Calculations on ZrSiC2 (space group R3m) with HSE06@PBE yield a theoretical Eg of 1.78 eV.
With WC, we obtain for wurtzite zinc oxide (+3.6% biaxial (0001) strain at constant perpendicular cell length) a theoretical Eg of 0.64 eV. Experimentally, unstrained ZnO (hexagonal, P63mc) has a band gap of 3.35 eV.
With HSE06@PBE, we obtain for Ga2AlP2N (space group I-4m2) a theoretical Eg of 1.51 eV.
With DFT-HSE06, we obtain for SrMg2N2 (space group P-3m1) a theoretical Eg of 2.93 eV.
Calculations on tetragonal lithium metaborate ((001) biaxial strain, ε = -0.75%) with HSE06@PBE yield a theoretical Eg of 9.17 eV. When unstrained LiBO2 (P21/c) is measured, the optical gap is 7.56 eV (vacuum-UV transmission cutoff).
Calculations on AlBP2 (space group P-4m2) with HSE06@PBE yield a theoretical Eg of 1.37 eV.
Calculations on rocksalt silver bromide (space group Fm-3m) with GW (G0W0@PBE) yield a theoretical Eg of 1.74 eV. Experiment gives it a band gap of 2.5 eV (powder, UV-vis diffuse reflectance).
With GW (G0W0@PBEsol), we obtain for c-boron arsenide ((001) biaxial strain, ε = +1.5%) a theoretical Eg of 1.44 eV. In experiments on unstrained BAs (cubic (zinc blende), F-43m), the band gap is 1.82 eV (single crystal, 300 K, UV-visible absorption).
Calculations on SrGaGeH (space group P3m1) with DFT-PBE yield a theoretical Eg of 0.49 eV.
Calculations on Al3P2As (space group I-4m2) with HSE06@PBE yield a theoretical Eg of 2.17 eV.
Calculations on half-Heusler hafnium nickel tin (space group F-43m) ((001) biaxial strain, ε = +3.6%) with GW (G0W0@PBE) yield a theoretical Eg of 0.69 eV. In experiments on HfNiSn (half-Heusler, F-43m), the band gap is 0.22 eV (approximate, undoped).
With DFT (LDA), we obtain for trigonal magnesium antimonide (uniaxial [11-20] strain of +2%) a theoretical Eg of 0.00 eV. In experiments on unstrained Mg3Sb2 (P-3m1), the band gap is 0.82 eV (0 K).
With LAK, we obtain for SnSi5 (space group I-4m2) ((001) biaxial strain, ε = -3%) a theoretical Eg of 0.57 eV.
Calculations on CaBe2P2 (space group P-3m1) with HSE06@PBE yield a theoretical Eg of 1.48 eV.
With GW (G0W0@PBE), we obtain for YScGaN3 (space group P3m1) a theoretical Eg of 1.53 eV.
With HSE06@PBE, we obtain for layered lithium niobite ((0001) biaxial strain, ε = -0.75%) a theoretical Eg of 2.49 eV.
Calculations on TaNbN (space group P3m1) with DFT-r2SCAN yield a theoretical Eg of 0.00 eV.
With DFT-r2SCAN, we obtain for ScGaN2 (space group P3m1) ((0001) biaxial strain, ε = -1%) a theoretical Eg of 2.70 eV.
Calculations on B1 lithium fluoride (uniaxial [001] strain of +3%) with HSE06@PBE yield a theoretical Eg of 11.22 eV. Experiment gives unstrained LiF (Fm-3m) a band gap of 13.7 eV (single crystal, optical absorption).
With DFT-PBEsol, we obtain for Al3P2Sb (space group Imm2) a theoretical Eg of 0.59 eV.
Calculations on KZnAs (space group P63/mmc) (+1.5% axial strain along [0001] at fixed cross-section) with HSE06@PBE yield a theoretical Eg of 1.16 eV.
With DFT-HSE06, we obtain for rock-salt CsF (space group Fm-3m) a theoretical Eg of 7.39 eV. When it is measured, the band gap is 9.9 eV (rocksalt).
Calculations on SiGe (space group P-6m2) (-3.6% biaxial strain in the (10-10) plane, other dimensions held) with DFT-r2SCAN (remark: doubtful: the gap is so narrow that the bands may be crossed or inverted) yield a theoretical Eg of 0.07 eV. As measured, Si0.5Ge0.5 (alloy, amorphous) has an optical gap of 1.45 eV (film, hydrogenated a-Si,Ge:H, about 50 at.% Ge, glow discharge, Tauc plot).
With DFT-HSE06, we obtain for SnSi3 (space group P-4m2) (-0.8% uniaxial strain along [100]) a theoretical Eg of 0.70 eV.